First-principles data

crystal  space group  system  theory  remark  result  measured
orthorhombic Ir₃Cu₂Zn₃  Immm  -  r2SCAN meta-GGA  -  density ρ 14.15 g/cm³; ⟨dNN⟩ 2.534 Å; lattice parameter a 3.004 Å; lattice parameter b 4.199 Å; length of lattice vector c 16.75 Å; ⟨d⟩ from the Ir site to its 14 NNs 2.757 Å  -
hexagonal Sc₂O  P6₃mc  -  DFT (PBEsol)  -  density of states N(E) averaged over approximately EF ± 0.2 eV 0.868 states/eV per atom  -
rhombohedral PtCo  R-3m  at the lattice parameters of PtRu  r2SCAN meta-GGA  -  ⟨dNN⟩ 2.729 Å; ⟨d⟩ from the Co site to its 12 NNs 2.732 Å  -
Ga4TeSe3  Cm  -  vdW-DF-C09  doubtful: the differences between the cells may be largely numerical noise or rounding  hole effective mass (harmonic mean over directions) 0.259 m0  -
triclinic C₁₀H₆Cl₂N₂S₂  P-1  at a pressure of 3 GPa  r²SCAN+D3(BJ)  -  lattice parameter a 5.760 Å; lattice parameter b 6.850 Å; length of lattice vector c 12.22 Å; density ρ 2.042 g/cm³; ⟨dNN⟩ 1.298 Å; shortest N nearest-neighbour distance 1.294 Å  -
trigonal PdAg₆Au₂In₃  P3m1  -  r2SCAN meta-GGA  doubtful: it includes the strain energy of another functional's geometry  E_form -0.1 eV per atom  -
IrCu5  Cmmm  on the lattice of IrNi5  DFT (PBEsol)  -  density of states N(E) averaged over approximately EF ± 0.2 eV 0.489 states/eV per atom  -
YInAl2N4  C2/m  -  DFT (PBEsol)  doubtful: two programs disagree under PBEsol  hole effective mass (harmonic mean over directions) 1.005 m0  -
tetragonal FePt₆Cu  I4/mmm  -  r2SCAN meta-GGA  doubtful: it includes the strain energy of another functional's geometry  E_form -0.2 eV per atom  -
tetragonal MoRu₂Ni  P4/mmm  -  MACE-MPA-0 (machine-learned potential)  -  bulk modulus K 288 GPa  -
NiAs-type TiSe  -  at a pressure of 3 GPa  TASK  -  density of states N(E) averaged over approximately EF ± 0.2 eV 0.567 states/eV per atom; average Fermi velocity 2.501 10⁵ m/s  -
rhombohedral Al₃Ga₄P₆As  R3m  -  r2SCAN meta-GGA  -  density ρ 3.561 g/cm³; ⟨dNN⟩ 2.369 Å; lattice parameter a 3.882 Å; length of lattice vector c 66.55 Å; ⟨d⟩ from the Al site to its 4 NNs 2.371 Å  -
ZrTiCoSi2  I-4m2  -  r2SCAN meta-GGA  -  calculated band gap 0.0 eV  -
orthorhombic La₃Pd₄Zn₄  Immm  -  r2SCAN meta-GGA  -  bulk modulus K 86 GPa  -
TiTa2NbS8  P2/m  +3.6% shear strain between [100] and [001]  HSE06+D3(BJ)  -  density of states N(E) averaged over approximately EF ± 0.4 eV 0.348 states/eV per atom; E_strain 2.268 meV atom⁻¹; shear stress 1.119 GPa  -
triclinic BiSbSe₄  P-1  -  HSE06+D3  -  mean atomic volume 29 A^3/atom  -
monoclinic Co₂NiCu  P2₁/m  uniaxial strain ε = +1.5% along [100]  DFT (PBEsol)  -  maximum distance from Co to its first-shell neighbors 2.538 Å; mean transverse normal strain -0.432 %  -
monoclinic Co₂PdPtFe₈  C2/m  -  EAM (force field)  -  bulk modulus K 193 GPa  -
monoclinic Sr₅N₂Se₂  C2/m  (001) in-plane biaxial strain of +3%  DD-RSH-CAM  -  calculated band gap 1.8 eV  -
triclinic C₇H₅NS₅  P-1  -  r²SCAN+D3(BJ)  doubtful: the cells may differ in a second way, such as a distortion that only some of them made, so their differences needn't come from the stated change  CBM effective mass 1.55 m0  -
IrNiFe2Ag3  Cm  -  r2SCAN meta-GGA  -  average distance from the Fe site to its first coordination shell 2.708 Å  -
Mg3Y4Ag  P4/mmm  -1% biaxial strain in the (110) plane  MS-B86bl  -  calculated band gap 0.0 eV  -
monoclinic Pd₃AuIn₅Sn₃  Cm  -  r2SCAN meta-GGA  -  density of states N(E) averaged over approximately EF ± 0.4 eV 0.334 states/eV per atom  -
rhombohedral CB₄Cl₆O  R3m  at a pressure of 4 GPa  HSE06+D3  -  mean atomic volume 18 A^3/atom  CB4Cl6O (R3m) at ambient pressure: volume = 22.69 Å³/atom (292 K, diffraction)
Se2S  P21  -  HSE06+D3  -  shortest Se nearest-neighbour distance 2.200 Å  -
15R-ZnS  R3m  -  r2SCAN meta-GGA  -  mean atomic volume 20 A^3/atom  volume = 19.85 Å³/atom (15-layer polytype, diffraction)
chalcopyrite CuAlSe2  I-42d  -1% uniaxial strain along [001]  SCAN  -  mean atomic volume 21 A^3/atom  unstrained CuAlSe2 (I-42d): volume = 21.54 Å³/atom (diffraction)
monoclinic CdBi₂S₄  C2/m  -  DFT (PBEsol)  -  CBM effective mass 0.25 m0  -
C5FeO5  C2/c  at 3 GPa  HLE17  -  CBM effective mass 3.90 m0  -
tetragonal Fe₆Ga₂N  P4/mmm  +2.4% (001) biaxial strain, out-of-plane dimension fixed  SevenNet-l3i5 (machine-learned potential)  -  E_strain 18.64 meV atom⁻¹; avg. in-plane stress (+ = tension) 10.60 GPa  -
MgZrCuRh  P-42m  -  DFT (PBEsol)  -  lowest q = 0 optical phonon frequency ν_opt (minus sign if imaginary) 44.29 cm-1  -
Pb3MgS4  Pmm2  -  PET-OMat-S (machine-learned potential)  -  mean atomic volume 26 A^3/atom  -